rev-vdW-DF2 predicts that NbWSe4 [P-6m2] (+3.6% biaxial strain in the (0001) plane, other dimensions held) has an electronic density of states near the Fermi level (within about 0.2 eV) of 0.511 states/eV per atom, a ΔE vs. the undeformed cell of 33.60 meV per atom and an average in-plane stress (σ<sub>xx</sub> + σ<sub>yy</sub>)/2 (tensile > 0) of 6.400 GPa.
GGA-PBE predicts that Pb6S5Se [P-3m1] has a calculated minimum direct energy gap of 0.480 eV.
LDA+U gives tetragonal NiO [P4/nmm] an electronic density of states near the Fermi level (within about 0.4 eV) of 0.246 states/eV per atom, a spin polarization near the Fermi level of -0.16 % and a largest local spin magnetic moment μ<sub>spin</sub> of 1.652 μ_B. When NiO (Fm-3m) is measured, the ordered moment is 1.81 μB (for Ni, neutron diffraction).
GGA-PBEsol predicts that trigonal Li<sub>2</sub>ZrF<sub>6</sub> (-1% biaxial strain in the (0001) plane) (remark: doubtful) has a m<sub>h</sub>* (harmonic average over directions) of 3.940 m0.
GGA-PBEsol predicts that tetragonal Fe<sub>2</sub>CoNi [P4mm] (+1.5% uniaxial strain along [100], other dimensions held) has an electronic density of states near the Fermi level (within about 0.4 eV) of 1.071 states/eV per atom, a spin polarization near the Fermi level of -34.14 %, a largest local spin magnetic moment μ<sub>spin</sub> of 2.613 μ_B and a σ<sub>uniaxial</sub> (tensile > 0) of 4.302 GPa.
GLLB-SC gives ilmenite-type NaNbO<sub>3</sub> [R-3] a calculated minimum direct energy gap of 6.780 eV. When NaNbO3 (Pbcm) is measured, the smallest direct gap is 4.45 eV (295 K, spectroscopic ellipsometry).
WC predicts that hexagonal BeHfSi [P6<sub>3</sub>/mmc] has a V/N of 14 A^3/atom.
GGA-PBEsol gives rock salt TaC a second-order elastic constant C<sub>44</sub> of 179.7 GPa, a Poisson's ratio (Voigt–Reuss–Hill average) of 0.233, a longitudinal sound speed in the polycrystalline material of 6.658 km/s, a polycrystalline transverse sound velocity of 3.930 km/s and a Debye temperature (elastic) of 583.5 K. Experimentally, it has a C44 of 153 GPa (B1, single crystal, ultrasonics), a Poisson's ratio of 0.24 (face centered cubic) and a Debye temperature of 489 K (calorimetric, computed per mole of metal atoms only, low-temperature specific heat).
GGA-PBEsol gives monoclinic AlB<sub>2</sub>N<sub>3</sub> [C2/m] (at 0.5 GPa) a calculated minimum direct energy gap of 2.923 eV.
GGA-PBE predicts that cubic PbCNi<sub>3</sub> [Pm-3m] has a bulk elastic modulus of 161 GPa.
PBE+U gives trigonal Na<sub>6</sub>Ti<sub>2</sub>VF<sub>18</sub> [P-3m1] an enthalpy of formation of -3.3 eV per atom.
vdW-DF-C09 gives h-BN [P6<sub>3</sub>/mmc] (started as P63/mmc) a calculated band gap E<sub>g</sub> of 3.1 eV. Experimentally, it has a band gap of 6.4 eV (hexagonal, approximate).